{"compound": "ordered In0.5Sc0.5N", "space_group": "P-4m2, #115", "system": "-1% biaxial strain parallel to (001)", "method": "PBEsol", "static dielectric constant ε_0": 12.2}
{"compound": "SnSe", "space_group": "Fm-3m, #225", "system": "with the lattice vectors of PbSe", "method": "PW91", "bulk modulus [GPa]": 36, "measured": "unstrained SnSe (GeS-type orthorhombic (Phase I), Pnma): bulk modulus 39.8 GPa (powder, 300 K, EOS fit to synchrotron XRD P-V data)"}
{"compound": "SnCoCuAg", "space_group": "F-43m, #216", "system": "under 7.5 GPa pressure", "method": "r2SCAN", "DOS within ~0.2 eV of E_F [states/eV per atom]": 0.286, "avg. Fermi velocity v_F [10⁵ m/s]": 7.754, "spin polarization near the Fermi level [%]": -12.65}
{"compound": "ZrS2", "system": "sheet, +1% uniaxial strain along a shortest lattice vector", "method": "HSE06", "ionization potential (IP) [eV]": 7.05}
{"compound": "MnFe", "space_group": "P4/nmm", "method": "PBEsol", "total magnetic moment per atom [μB/atom]": 1.48}
{"compound": "ordered In0.75Ga0.25N", "space_group": "Pm, #6", "system": "under +2.4% shear between [010] and [100]", "method": "LDA", "energy relative to the unstrained structure [meV/atom]": 1.437, "σ_shear [GPa]": 1.351}
{"compound": "In2Cd4AgIr", "space_group": "R3m, #160", "method": "PBEsol", "cell parameter a [Å]": 4.755, "c-axis lattice parameter [Å]": 23.29, "ρ_calc [g cm⁻³]": 10.70, "average nearest-neighbor distance ⟨d_NN⟩ [Å]": 2.846}
{"compound": "InTe", "system": "sheet", "method": "r2SCAN", "CBM depth below vacuum [eV]": 3.77}